At the B3PW91 level, Al₂BAs₃ in P3m1 (biaxial ε∥ = +2%, (0001) plane) shows a theoretical smallest direct gap of 1.443 eV.

According to vdW-DF3-opt1, indium niobate (InNbO₄) in I4₁/a (fixed BiNbO₄ cell) has a theoretical smallest direct gap of 2.160 eV.

At the PBEsol level, Rb₂CaThTe₄ in P2/m shows a theoretical smallest direct gap of 1.347 eV.

At the HSE06 level, Cd3PBrI2 in Pm (+1.5% uniaxial strain along [010]) shows a theoretical smallest direct gap of 2.138 eV.

At the DD-RSH-CAM level, gallium arsenate (GaAsO₄) in I4₁/amd shows a theoretical smallest direct gap of 5.412 eV.

According to LDA, SrTiO3 in P21/m has a theoretical smallest direct gap of 4.106 eV. Experimentally, SrTiO3 (Pm-3m) has a smallest direct gap of 3.85 eV (spectroscopic ellipsometry at room temperature).

According to HSE06, NaCuHgSnSe₄ in I4̄ (biaxial ε∥ = -2.4%, (110) plane) has a theoretical smallest direct gap of 0.976 eV, an energy relative to the unstrained cell of 7.872 meV/atom and a mean in-plane stress, positive in tension of -1.837 GPa.

According to HSE06, CdHg2Zn3S6 in Pmm2 has a theoretical smallest direct gap of 1.849 eV.

At the HSE06 level, ScInSe₂ in P6₃/mmc shows a theoretical smallest direct gap of 1.733 eV.

According to r2SCAN50, MgZn₂S₃ in R3m has a theoretical smallest direct gap of 6.423 eV.

At the DSH level, NbVO₅ in Pmn2₁ (biaxial ε∥ = +1.6%, (001) plane) shows a theoretical smallest direct gap of 4.812 eV.

At the HSE12s level, GaAl3PSb3 in R3m (remark: doubtful) shows a theoretical smallest direct gap of 0.238 eV.

At the r2SCAN level, ordered Sn₀.₂Ge₀.₄Si₀.₄ in Imm2 shows a theoretical smallest direct gap of 0.219 eV.

At the DD-r2SCANH+SOC level, beta-hafnium molybdate in C2/c (biaxial ε∥ = -1%, (001) plane) shows a theoretical smallest direct gap of 5.404 eV.

According to r2SCAN+D3(BJ), CaSc₂SnO₆ in R3 has a theoretical smallest direct gap of 4.465 eV.

At the HSE06 level, diamond cubic tin (biaxial ε∥ = +3%, (001) plane) (remark: doubtful) shows a theoretical smallest direct gap of 0.433 eV. In experiments on unstrained Sn (Fd-3m), the band gap is 0 eV (at an unstated temperature).

At the LDA level, Li₂SnS₃ in Imm2 shows a theoretical smallest direct gap of 1.544 eV. In experiments on Li2SnS3 (C2/c), the band gap is 2.38 eV.

At the DD-RSH-CAM level, CsTl2NbSe4 in I-42m shows a theoretical smallest direct gap of 3.251 eV.

At the N12-SX level, TeSeO₆ in R3̄ (under uniaxial strain of -1.2% in the [0001] direction) shows a theoretical smallest direct gap of 2.805 eV.

At the r2SCANh level, Ba3SSe2 in P-3m1 shows a theoretical smallest direct gap of 3.160 eV.

At the B3PW91 level, CsLuS₂ in P6₃/mmc shows a theoretical smallest direct gap of 4.257 eV.

According to DSH, K2AgSbO4 in I-4 has a theoretical smallest direct gap of 4.302 eV.

According to r2SCAN+rVV10, zinc-blende gallium antimonide (biaxial ε∥ = +1.2%, (111) plane) has a theoretical smallest direct gap of 0.253 eV. Measurements on unstrained GaSb (sphalerite, F-43m) find a band gap of 0.7 eV.

At the AM05 level, AgBGeO₄ in I4̄ shows a theoretical smallest direct gap of 2.344 eV.

According to HSE06, MgScIrGe in F4̄3m has a theoretical smallest direct gap of 1.209 eV.

At the HSE06 level, Hg3Zn5S5Se3 in P3m1 (+1.2% biaxial strain in the (0001) plane) shows a theoretical smallest direct gap of 0.827 eV, an energy relative to the unstrained cell of 2.266 meV/atom and a mean in-plane stress, positive in tension of 1.278 GPa.

At the HSE06 level, Nb2S5 in C2/c shows a theoretical smallest direct gap of 1.030 eV.

At the TASK level, tetragonal lead titanate in P4mm (biaxial ε∥ = +2%, (100) plane) shows a theoretical smallest direct gap of 3.727 eV.

According to PBEsol+D3, SnCl₃ in C2/m (at 8 gigapascals) (remark: doubtful: the cells may differ in a second way, such as a distortion that only some of them made, so their differences needn't come from the stated change) has a theoretical smallest direct gap of 1.257 eV.

According to LC-ωPBE, AlBP₂ in P3m1 (at 2.5 gigapascals) has a theoretical smallest direct gap of 7.266 eV.

According to GW (G0W0 from HSE06), thallium(I) orthovanadate (Tl₃VO₄) in Imm2 (under uniaxial strain of -0.75% in the [100] direction) has a theoretical smallest direct gap of 4.248 eV.

According to HSE06, CuPt-ordered In₀.₅Al₀.₅P in R3m (biaxial ε∥ = -1%, (0001) plane) has a theoretical smallest direct gap of 2.485 eV, an energy relative to the unstrained cell of 2.622 meV/atom and a mean in-plane stress, positive in tension of -1.751 GPa. As measured, In0.5Al0.5P (zincblende random alloy, F-43m) has a smallest direct gap of 2.6 eV (film, low-temperature optical absorption).